CaBi2 (Cmcm) by rev-vdW-DF2 => longitudinal speed of sound 2.85 km/s, transverse speed of sound 1.54 km/s, Debye temperature 162 K [experiment: Debye temperature = 157 K (orthorhombic ZrSi2 type, single crystal, calorimetric, low-temperature specific heat in 500 Oe)]
zircon-type lutetium orthophosphate (I41/amd, #141) by BEEF-vdW => bulk modulus 134 GPa [experiment: bulk modulus = 169.3 GPa (Hill average of elastic constants measured by Brillouin scattering)]